DFT results

Crystal	Space group	Case	Functional	Remark	Result	experiment
hexagonal CeCo₃Ga₂	P6̄2m, hexagonal	-	DFT (r2SCAN)	-	heat of formation -0.30 eV atom⁻¹	-
cubic ZrPd₆Bi	Fm3̄m, cubic	-	DFT (r2SCAN)	-	theoretical density 11.75 g cm⁻³; energy above the convex hull of competing phases 91 meV per atom; cohesive energy per atom 4.53 eV atom⁻¹; density of states at the Fermi level 0.51 per eV per atom	-
rhombohedral La₆MoO₁₂	R3̄, rhombohedral	-	r2SCAN+U	-	mean atomic volume 16.0 A^3/atom	-
LaMgGa3O7	Cmm2	-	DFT (r2SCAN)	-	theoretical density 4.98 g cm⁻³; energy above the convex hull of competing phases 142 meV per atom; cohesive energy per atom 5.33 eV atom⁻¹	-
rhombohedral ordered Zr₀.₃₇₅Ti₀.₆₂₅N	R3̄m, rhombohedral	-	DFT (r2SCAN)	-	mean atomic volume 10.5 A^3/atom	-
tetragonal ordered Fe₅Ga₀.₅Al₂.₅	I422, tetragonal	-	DFT (r2SCAN)	the magnetic order is undecided	net spin moment 1.49 Bohr magnetons per atom	-
orthorhombic CeCo₂GeC	Cmcm, orthorhombic	-	DFT (r2SCAN)	the magnetic order is undecided	net spin moment 0.00 Bohr magnetons per atom	-
tetragonal Zn₃P₂S₈ (110)	I4̄m2, tetragonal	-	DFT (r2SCAN)	-	γ_surf 0.17 J m-2	-
monoclinic Lu₈Y₇MoO₁₈(O₂)₇	Cm, monoclinic	-	DFT (r2SCAN)	-	heat of formation -3.10 eV atom⁻¹	-
orthorhombic Rh₂Ge (013)	Pnma, orthorhombic	-	DFT (r2SCAN)	-	γ_surf 1.78 J m-2	-
orthorhombic YCr₂B₆	Immm, orthorhombic	non-spin-polarized	DFT (r2SCAN)	-	mean atomic volume 9.1 A^3/atom	-
TaON	C2/m	interstitial Zn	the study of a defect (r2SCAN, against HSE06's band edges)	-	defect formation energy E_f (E_F at midgap, most favorable chemical potentials) -0.15 eV; ΔE_f of the interstitial (E_F at mid-gap, μ of the pure element) -0.15 eV	-
orthorhombic Sc₂AuAl₃	Pmm2, orthorhombic	-	r2SCAN+rVV10	-	net spin moment 0.00 Bohr magnetons per atom	-
Ca6ZrS8	Fm-3m	compare: mixture	LDA against the same mixture relaxed again	-	energy above the competing phase assemblage in the local-density approximation -4 meV per atom	-
orthorhombic Cu₂MgGeSe₄	Pmn2₁, orthorhombic	-	DFT (r2SCAN)	-	net spin moment 0.00 Bohr magnetons per atom	-
orthorhombic AgCdGaTe₃	C222₁, orthorhombic	-	DFT (r2SCAN)	-	mean atomic volume 32.1 A^3/atom	-
Y2NiGaSi5	Amm2	-	DFT (r2SCAN)	-	calculated VBM–CBM gap 0.00 eV	-
KPbBi	Imm2	(011) surface	RPBE	-	γ_surf 0.16 J m-2	-
fergusonite HoNbO₄	-	-	hybrid DFT (HSE06)	4f levels left out	calculated direct band gap 5.38 eV; calculated band gap including spin-orbit coupling 5.23 eV	band gap 4.93 eV (monoclinic fergusonite, powder, UV-vis diffuse reflectance), band gap 4.9 eV (monoclinic fergusonite, powder, 300 K, diffuse reflectance)
Gd3NbO7	Cmcm	-	DFT (r2SCAN)	-	heat of formation -3.57 eV atom⁻¹	-
Sc4SnN3	P63/mmc	(10-12) surface	DFT (r2SCAN)	-	work function φ 3.08 eV	-
tetragonal Ag₆SiO₄(SeO₄)	I4₁/amd, tetragonal	-	DFT (r2SCAN)	-	compression modulus 83 GPa	-
monoclinic Zr₄AsTe₅	Cm, monoclinic	-	r2SCAN+rVV10	-	heat of formation -1.09 eV atom⁻¹	-
Si2(CN2)N2	Aea2	-	hybrid DFT (HSE06)	-	mean atomic volume 13.2 A^3/atom	-